DFT results

Compound  Space group  measured  Method  Result
anhydrous calcium sulfate  Cmcm, orthorhombic  -  r2SCAN  theoretical minimum direct band gap 6.33 eV
rubidium astatide  Fm-3m, cubic  -  r2SCAN+rVV10  volumetric mass density 4.71 g/cm^3; decomposition energy (negative if stable) -254 meV atom⁻¹
eta2-CuAl  C2/m, monoclinic  -  r2SCAN  magnetization M 0.00 μB/atom
SnICl  P21/c, monoclinic  -  HSE06+D3  atomic volume 30.0 Å^3/atom
Sr2Au  I4/mmm, tetragonal  -  PBE  volumetric mass density 5.66 g/cm^3; decomposition energy (negative if stable) 59 meV atom⁻¹; E_coh 2.61 eV atom⁻¹; Fermi-level density of states 0.91 per eV per atom
strontium dichloride  P4/nmm, tetragonal  SrCl2 (cubic, Fm-3m): formation enthalpy = -828.9 kJ/mol (298 K)  HSE06  formation energy -2.60 eV atom⁻¹
Cu2HgGeS4  I-4  Cu2HgGeS4 (I-42m): volume = 19.84 Å³/atom (diffraction)  r2SCAN  atomic volume 19.9 Å^3/atom
caesium acetylide  Immm, orthorhombic  -  r2SCAN+rVV10  atomic volume 34.3 Å^3/atom